DFT results

monoclinic Sn$_3$Ge$_4$Te$_7$ (C2/m), -1.5% biaxial strain parallel to (010) by r²SCAN => atomic volume 28.3 Å^3/atom
rhombohedral CoNi$_2$TeO$_6$ (R3) by GGA-PBE => atomic volume 10.7 Å^3/atom
rocksalt silver chloride (Fm$\bar{3}$m), -0.75% [110] uniaxial strain by MACE-MPA-0+D3(BJ) (machine-learned potential) => atomic volume 21.1 Å^3/atom [experimental value: unstrained AgCl (Fm-3m): volume = 21.33 Å³/atom (diffraction)]
rhombohedral TlAg$_3$O$_2$ (R$\bar{3}$m), pressurized to 7.5 GPa by SevenNet-0 (machine-learned potential) => atomic volume 18.1 Å^3/atom
hexagonal WMo$_3$N$_4$ (P$\bar{6}$m2), -1.5% [0001] uniaxial strain by MACE-MPA-0 (machine-learned potential) => atomic volume 9.9 Å^3/atom
2H-silicon carbide (P6$_3$mc), pressurized to 5 GPa by MEAM (force field) => atomic volume 10.1 Å^3/atom [experimental value: SiC (P63mc) at ambient pressure: volume = 10.34 Å³/atom (diffraction)]
B2 AgMg by SevenNet-0 (machine-learned potential) => atomic volume 18.6 Å^3/atom [experimental value: volume = 17.64 Å³/atom (diffraction)]
CaBaZr2O6 (Amm2) by rigid-ion Morse (force field) => atomic volume 14.2 Å^3/atom
orthorhombic SnFeGe (Ima2), NM calculation by LDA => atomic volume 15.3 Å^3/atom
cubic Ti$_4$PdPt$_3$Sn$_4$ (P$\bar{4}$3m) by r²SCAN => atomic volume 19.8 Å^3/atom
orthorhombic MgCd$_2$STe$_2$ (Imm2), +3% biaxial strain parallel to (100) by LDA => atomic volume 29.8 Å^3/atom
Rb2KCs3Cl3Br3 (Cmm2), +1.2% biaxial strain in the (010) plane by GGA-PBE => atomic volume 37.0 Å^3/atom
hexagonal Ir$_2$GaBi (P$\bar{6}$m2) by GGA-PBEsol => atomic volume 18.7 Å^3/atom
ScBSe3 (I-4m2) by GGA-PBE => atomic volume 20.6 Å^3/atom
tetragonal GeSb$_2$S$_2$Te$_2$ (I$\bar{4}$m2) by PET-MAD-S 1.6 (machine-learned potential) => atomic volume 28.3 Å^3/atom
MnP-type NiSi (Pnma), +1% biaxial strain in the (001) plane by PET-OMAD-S (machine-learned potential) => atomic volume 11.9 Å^3/atom [experimental value: unstrained NiSi (Pnma): volume = 12.10 Å³/atom (diffraction)]